First-principles data

| Formula | Space group | Functional | Volume [Å³/atom] | experimental value |
|---|---|---|---|---|
| silver aluminum telluride (AgAlTe2) | Pmn21 | r2SCAN | 31.1 | AgAlTe2 (I-42d): volume 29.31 Å³/atom (diffraction) |